DFT results

Crystal, Symmetry, Method, Formation energy per atom [eV per atom], experimental value
InSeO5H, No. 2, r2SCAN, -1.1, -
silver gold oxide (AgAuO2), No. 12, r2SCAN+rVV10, -0.2, -
aluminum rhodium vanadium oxide (AlRh2V3O12), No. 63, LDA, -2.3, -
NaPdSb, F-43m, r2SCAN, -0.4, -
RhNiSb2Te2, No. 6, r2SCAN, -0.4, -
PtSnSb, P2/m, r2SCAN, -0.5, -
CuAlGeSe4, I-4, r2SCAN+rVV10, -0.6, -
strontium niobium molybdenum phosphide (Sr2NbMo3P4), No. 132, PBE, -0.7, -
cesium mercury fluoride (Cs2HgF4), No. 139, rev-vdW-DF2, -2.3, -
NaAuSn, Pnma, r2SCAN, -0.4, -
yttrium rhodium germanide (YRhGe), No. 62, r2SCAN, -1.1, -
LuAsTe, No. 63, PBE, -1.0, -
AgMo6S8, R-3, r2SCAN, -0.8, -
calcium metavanadate, No. 12, r2SCAN, -2.8, "formation enthalpy = -2329 kJ/mol (298 K, Kubaschewski's thermochemical tables)"
LaRhSb, Pnma, r2SCAN+rVV10, -1.1, -
Sr2FeH6, Fm-3m, r2SCAN, -0.6, -
magnesium zinc telluride (MgZnTe2), No. 122, r2SCAN+rVV10, -0.8, -
intermetallic La3Ni2IrAl3, No. 189, r2SCAN, -0.6, -
NbIO6, No. 4, r2SCAN+D4, -1.3, -
lithium chromium oxide (Li5Cr3O7), No. 11, r2SCAN, -2.3, -
intermetallic CaScRh2, No. 225, PBE, -0.6, -
Pt4TlAs4P2, C2/c, r2SCAN, -0.5, -
yttrium aluminum carbide (YAl3C3), No. 162, r2SCAN, -0.3, -
NdIrSi3, I4mm, r2SCAN, -0.9, -